{"compound": "tetragonal zircon BiVO4", "space_group": "I41/amd", "method": "SCAN", "bulk modulus K [GPa]": 125, "experimental value": "BiVO4 (C2/c): bulk modulus = 150 GPa"}
{"compound": "rock-salt CsF", "space_group": "#225", "method": "r2SCAN+D4", "bulk modulus K [GPa]": 27, "experimental value": "bulk modulus = 25 GPa"}
{"compound": "Ni3V2O8", "space_group": "Cmce", "method": "revPBE", "bulk modulus K [GPa]": 120, "experimental value": "bulk modulus = 139 GPa (orthorhombic kagome staircase, 298 K, third-order Birch-Murnaghan fit, synchrotron X-ray diffraction)"}
{"compound": "Ca4Al6WO16", "space_group": "I-43m", "method": "BLYP", "bulk modulus K [GPa]": 80, "experimental value": "Ca4Al6WO16 (sodalite type): bulk modulus = 59 GPa"}
{"compound": "B4 Re1", "space_group": "#194", "method": "vdW-DF-cx", "bulk modulus K [GPa]": 314}
{"compound": "Ca4LaO(BO3)3", "space_group": "Cm", "method": "optB88-vdW", "bulk modulus K [GPa]": 100}
{"compound": "BaV2O6·H2O", "space_group": "#19", "method": "AM05", "bulk modulus K [GPa]": 24}
{"compound": "nantokite (CuCl)", "method": "r2SCAN+D3", "bulk modulus K [GPa]": 60, "experimental value": "bulk modulus = 39.3 GPa (sphalerite)"}
{"compound": "chalcopyrite CuInSe2", "method": "HSE06+D3", "bulk modulus K [GPa]": 66, "experimental value": "bulk modulus = 62 GPa (chalcopyrite)"}
{"compound": "Ca2 N1", "space_group": "#166", "method": "AM05, Reuss's bound, as under hydrostatic pressure", "bulk modulus K [GPa]": 33, "experimental value": "bulk modulus = 45 GPa (synchrotron powder XRD in a diamond-anvil cell at room temperature)"}
{"compound": "Be4B", "space_group": "P4/nmm", "method": "BLYP", "bulk modulus K [GPa]": 135, "experimental value": "bulk modulus = 123 GPa (298 K, adiabatic)"}
{"compound": "O4 P1 Tb1", "space_group": "#141", "method": "r2SCAN, Reuss's bound, as under hydrostatic pressure", "bulk modulus K [GPa]": 149}